Computed values

| compound | symmetry | case | method | remark | result | experiment |
|---|---|---|---|---|---|---|
| PtSeTe | No. 156 | sheet, 1-layer-thick film | PBE+D3(BJ) | doubtful | CBM depth below vacuum 4.60 eV | - |
| CdZn3S4(11-20) slab | No. 156 | 7.8 Å thick layer | PBE | - | valence band maximum below the vacuum level 6.18 eV | - |
| MgO | - | - | PBE | - | atomic volume 9.8 A^3/atom | volume 9.34 Å³/atom (296 K, diffraction) |
| Ta2Nb3P5 | P-6m2 | neutral P vacancy (site 3 of 3), 30-atom cell, from the pure elements | PBEsol | doubtful | formation energy 4.07 eV | - |